Computed values

| Compound | Symmetry | System | Functional | Remark | Result | lab value |
|---|---|---|---|---|---|---|
| SnMnCu2O4 | P2/m, No. 10 | - | DFT (r2SCAN) | - | largest local moment 4.21 Bohr magnetons; magnetic polarization J 0.00 T; E(lowest non-FM order) − E(FM) -10 meV per magnetic atom | - |
| PbHfO3 | R3c | - | DD-RSH-CAM with spin-orbit coupling | - | computed band-gap energy 4.32 eV | PbHfO3 (perovskite, Pbam): band gap = 3.4 eV (optical measurement) |
| GdFeO3 | R3c | - | r²SCAN+U, with HSE06's ε∞ | - | highest phonon frequency at Γ with the non-analytical term correction 673 cm-1 | - |
| AlAuGeTe4 | I-4, No. 82 | temperature: 600, bands: hse06, carriers: holes, doping: 19 | phonons at Γ and the response to a field (r²SCAN+rVV10) | - | AMSET input static dielectric constant ε_0 14.7; effective polar optical phonon energy 22 meV | - |
| Tc3MoSc2 | P63/mmc, No. 194 | - | linear response in r²SCAN | - | electron-phonon coupling strength 0.71 | - |
| lithium indium ditelluride | Pna21, No. 33 | - | r²SCAN+rVV10 | - | magnetic moment 0.00 μB per atom | - |
| CdCs6GeSb4(10-2) surface | P21/m, No. 11 | - | DFT (r2SCAN) | perhaps lowered by a distortion | surface energy 0.14 J/m² | - |
| Be4MgTeSe4(312) surface | I-4, No. 82 | - | r²SCAN+rVV10 | - | surface energy 0.63 J/m² | - |
| Cd3HgK2Te5 | P-1, No. 2 | - | DFT (r2SCAN) | - | B_0 15 GPa | - |
| Co4Zn9 | I-43m | - | DFT (r2SCAN) | - | shear modulus G 55 GPa; modulus of elasticity 142 GPa | - |
| Cu6PbO8 | Fm-3m, No. 225 | temperature: 300, grain: 50 | r²SCAN+U | without scattering by spins | lattice thermal conductivity along the most conductive direction at 300 K (BTE, r2SCAN+U) 15.47 W/m·K; average lattice thermal conductivity of the isotopically pure crystal at 300 K (BTE, r2SCAN+U) 15.84 W/m·K; r2SCAN+U phonon thermal conductivity in the a direction at 300 K from Boltzmann transport theory 15.47 W/m·K; κ_lat,b (300 K, BTE, r²SCAN+U) 15.47 W/m·K; κ_ph ∥ c (300 K, BTE, r2SCAN with Hubbard U) 15.47 W/m·K | - |
| NiIr2Zn | I4/mmm | - | DFT (r2SCAN) | - | computed band-gap energy 0.00 eV | - |